DFT-PBEsol gives YPS4 (I-4, tetragonal) a C13 of 20.14 GPa, a C33 of 36.29 GPa, a C44 of 17.92 GPa, a Poisson's ratio from the Hill-averaged bulk and shear moduli of 0.264, an aggregate compressional wave velocity VP of 4.127 km/s and a polycrystalline shear wave velocity of 2.338 km/s.

GLLB-SC predicts that BeSO4 (I-4) (+2.4% biaxial strain in the (001) plane, other dimensions held) (remark: doubtful) has a hole effective mass mh* harmonically averaged over directions of 6.386 m₀.

Measurements on Au (Fm-3m) find a volume of 16.96 Å³/atom (diffraction). SCAN predicts that Au (Fm-3m, cubic) has a mean atomic volume of 17 Å³/atom.

DFT (LDA) gives GaB2P3 (P3m1, trigonal) a softest optical mode frequency at q = 0 (negative if unstable) of 106.0 cm-1.

HSE06@PBE gives ZrPtGe (F-43m) (at 12 GPa) a calculated band gap Eg of 1.6 eV.

DFT-PBE predicts that ordered Sc0.5Ga0.5N (P3m1, trigonal) (under biaxial strain of -1.5% in the (0001) plane) has a mean atomic volume of 13 Å³/atom.

PET-OMAD-S (machine-learned potential) gives InBNP (P3m1, trigonal) a softest optical mode frequency at q = 0 (negative if unstable) of 121.0 cm-1.

HSE06@PBE gives the sodium magnesium antimonide NaMgSb (P4/nmm, tetragonal) a calculated band gap Eg of 1.6 eV.

When MgSe (phase not stated) is measured, the density is 4.21 g/cm³. DFT-PBEsol gives zinc-blende MgSe an a of 5.936 Å, a volumetric mass density of 3.279 g/cm^3, a mean nearest-neighbour distance of 2.571 Å and an average distance d_avg from Mg to the 4 nearest atoms of 2.571 Å.

AM05 gives the Mo-Cu-Al compound MoCu2Al (F-43m, cubic) an electronic density of states near the Fermi level (within about 0.2 eV) of 1.142 states/eV per atom, an average Fermi velocity of 1.990 10⁵ m/s and a largest local magnetic moment (spin contribution) of 0.004 Bohr magnetons.

In experiments on Al3V (I4/mmm), a = 3.78, c = 8.33 Å (D0_22). DFT-PBEsol gives D022 Al3V a volumetric mass density of 3.801 g/cm^3, a mean nearest-neighbour distance of 2.643 Å, an a of 3.738 Å, a c of 8.247 Å and a mean distance between the vanadium site and the 12 closest atoms of 2.736 Å.

DFT (LDA) gives the Ti-Ta-Cu compound TiTaCu2 (P4/mmm, tetragonal) an electronic density of states near the Fermi level (within about 0.2 eV) of 1.140 states/eV per atom, an average Fermi velocity of 2.086 10⁵ m/s and a largest local magnetic moment (spin contribution) of 0.000 Bohr magnetons.

DFT-PBEsol gives ordered Sc0.5In0.5N (R3m, rhombohedral) a mean atomic volume of 15 Å³/atom.

Experiment gives SiO2 (P42/mnm) an optical gap of 8.75 eV (single crystal, 290 K, optical absorption threshold). DFT-PBEsol gives rutile-type SiO2 a calculated lowest direct band-gap energy E_dir of 5.372 eV.

PBE+D3 predicts that ordered Mg0.5Hg0.5S (P-4m2, tetragonal) (under biaxial strain of -2% in the (001) plane) has a hole effective mass mh* harmonically averaged over directions of 0.388 m₀, a strain energy of 2.327 meV atom⁻¹ and a half-trace of the in-plane stress tensor (compression negative) of -0.785 GPa.

DFT-PBEsol gives the Sr-Pb compound Sr2Pb (Pnma, orthorhombic) a shear modulus (VRH average) of 13.13 GPa, an E_VRH of 33.17 GPa, a Poisson's ratio from the Hill-averaged bulk and shear moduli of 0.263, an aggregate compressional wave velocity VP of 2.695 km/s, a polycrystalline shear wave velocity of 1.527 km/s and a θD from the mean sound velocity of 150.9 K.